Simulation summary

[HSE06] NdZnAsO (P4/nmm) (remark: 4f levels left out): calculated band gap = 1.6 eV; vs observed: band gap = 1.9 eV (optical)
[HSE06] NdPa₂O₆ (P3̄m1) (remark: 4f levels left out): calculated band gap = 0.9 eV
[DD-r2SCANH with spin-orbit coupling] Bi₂MgTiO₆ (R3): calculated band gap = 4.1 eV
[HSE06] CuAlCl4 (P-42c): calculated band gap = 4.6 eV; vs observed: optical gap = 4.3 eV (powder, diffuse reflectance edge)
[HSE06] Ag₂SiTe₂S (Cmc2₁): calculated band gap = 1.3 eV
[HSE06+D3] Ba2GeP2 (P21/c): calculated band gap = 0.9 eV
[HSE06] zinc blende ZnS (F4̄3m): calculated band gap = 3.4 eV; vs observed: band gap = 3.6 eV (β, 0 K)
[an optimally tuned hybrid with spin-orbit coupling] NaCl-type SrO: calculated band gap = 5.7 eV; vs observed: band gap = 5.9 eV (rock-salt)